DFT results

At the SOGGA level, fluorite cerium(IV) oxide (ε_[001] = -1.5%, uniaxial) shows an E(ε) − E(0) of 3.045 meV/atom and a uniaxial stress (+ tensile, − compressive) of -4.708 GPa.
According to HSE06, Bi1 Pt1 Sb1 Zr6 (space group P-6, hexagonal) has a formation enthalpy of -0.8 eV/atom.
According to SevenNet-0 (machine-learned potential), KTlIn2Cl4 (space group P2/m) has a cell volume per atom of 33 A^3/atom.
According to HSEsol, InS (indium monosulfide) (space group R3m, rhombohedral) (-3.6% biaxial strain in (0001), no Poisson relaxation) has a calculated bandgap energy of 2.1 eV. Measurements on unstrained InS (orthorhombic, Pnnm) find a band gap of 1.9 eV.
At the PET-OMAD-S (machine-learned potential) level, C2 Cs1 Cu1 (space group P42/mmc, tetragonal) (ε_[110] = +0.75%, uniaxial) shows an E(ε) − E(0) of 0.001 meV/atom and a uniaxial stress (+ tensile, − compressive) of 0.020 GPa.
According to MACE-MPA-0 (machine-learned potential), FeGa (space group P6/mmm) (remark: without LO-TO splitting) has a top zone-centre optical mode of 291 1/cm.
According to r2SCAN, Si1 Sn2 Ti6 (space group P-62m, hexagonal) has a ρ(300 K) of 40 micro-ohm cm.
At the PET-MAD-S 1.6 (machine-learned potential) level, Al2 As3 In2 P1 (space group P3m1, trigonal) (biaxial ε∥ = +1.2%, (10-10) plane) (remark: without LO-TO splitting) shows a top zone-centre optical mode of 416 1/cm.
At the HSE06 level, Li2GeF6 (lithium hexafluorogermanate) (space group P-31m, trigonal) shows a calculated minimum direct band gap of 8.947 eV.
According to HSE06, As1 La1 Pt1 (space group I41md, tetragonal) has an electronic density of states near the Fermi level (within about 0.2 eV) of 0.328 states/eV per atom, a GH of 44.31 GPa, an E_VRH of 117.8 GPa, a c11 of 174.7 GPa, a c12 of 75.70 GPa and a c13 of 81.24 GPa.
At the r2SCAN level, Mg2Pd (space group I4/mcm) shows a volumetric mass density of 4.563 g/cm^3, an avg. NN distance rNN of 2.720 Å, an a-axis length of 6.318 Å, a lattice parameter c of 5.652 Å and a mean distance between the palladium site and the 10 closest atoms of 2.742 Å.
At the optPBE-vdW level, Ca1 Cu1 Ir1 La1 (space group P3m1, trigonal) shows a cell volume per atom of 25 A^3/atom.
At the r2SCAN+D3(BJ) level, Au1 Cu1 Zn2 (space group P4/mmm, tetragonal) shows an electronic density of states near the Fermi level (within about 0.2 eV) of 0.230 states/eV per atom and an average band velocity magnitude at EF of 12.82 10⁵ m/s.
At the BEEF-vdW level, Ag1 O2 Sr1 (space group P4/mmm, tetragonal) (+1.6% uniaxial deformation along [001], cell otherwise fixed) shows an electronic density of states near the Fermi level (within about 0.2 eV) of 0.171 states/eV per atom, an average band velocity magnitude at EF of 7.707 10⁵ m/s, an E(ε) − E(0) of 1.338 meV/atom and a uniaxial stress (+ tensile, − compressive) of 1.926 GPa.
According to r2SCAN, K2Al2Se3Te (space group C2) has a static dielectric constant κ of 9.
According to PBEsol, TaS (tantalum monosulfide) (space group I41md, tetragonal) has a ρ(300 K) of 34 micro-ohm cm.
At the PBEsol level, LiZnPO4 (space group I-4) (+1% uniaxial strain along [100]) shows a static dielectric constant κ of 6.
At the r2SCAN level, B4 Ti1 V1 (space group P6/mmm, hexagonal) (1/1 superlattice) (remark: doubtful: two programs disagree under PBEsol) shows a phonon resistivity ρph perpendicular to c at room temperature of 7.646 micro-ohm cm and a phonon-limited resistivity along the c axis at room temperature of 8.932 micro-ohm cm.
At the MACE-MPA-0+D3(BJ) (machine-learned potential) level, B2 Ba1 Hf1 O6 (space group R-3, rhombohedral) shows a GH of 42.62 GPa, an E_VRH of 111.8 GPa, a c11 of 227.1 GPa, a c12 of 69.48 GPa, a c13 of 64.25 GPa and a c33 of 105.5 GPa.
At the WC level, As2 Cu2 Hf1 (space group P-3m1, trigonal) shows an electronic density of states near the Fermi level (within about 0.2 eV) of 0.145 states/eV per atom.
At the HSE06+D3(BJ) level, Ca2CdIBr5 (space group Cm) (+2.4% uniaxial strain along [010]) shows a calculated bandgap energy of 3.7 eV.
At the HSE06 level, monoclinic Cu2GeS3 (space group Cc) (-0.8% uniaxial strain along [001]) shows a calculated minimum direct band gap of 1.277 eV. In the lab, unstrained Cu2GeS3 (Cc) shows a band gap of 1.65 eV (powder, 295 K, quantum-efficiency edge).
At the r2SCAN level, Ba2 Ga1 O6 Ta1 (space group Fm-3m, cubic) (in the unit cell of Ba2InTaO6) shows a lowest zone-center optical phonon frequency (negative if imaginary) of 45.78 1/cm, a mean electronic dielectric constant ε∞ of 4.564, a direction-averaged n(0) of 2.136 and an optical birefringence (extraordinary minus ordinary) of 0.000.
According to r2SCAN, SiTe2 (silicon ditelluride) (space group I-42d, tetragonal) has a GH of 11.53 GPa, an E_VRH of 28.35 GPa, a c11 of 34.82 GPa, a c12 of -0.81 GPa and a c13 of 16.56 GPa.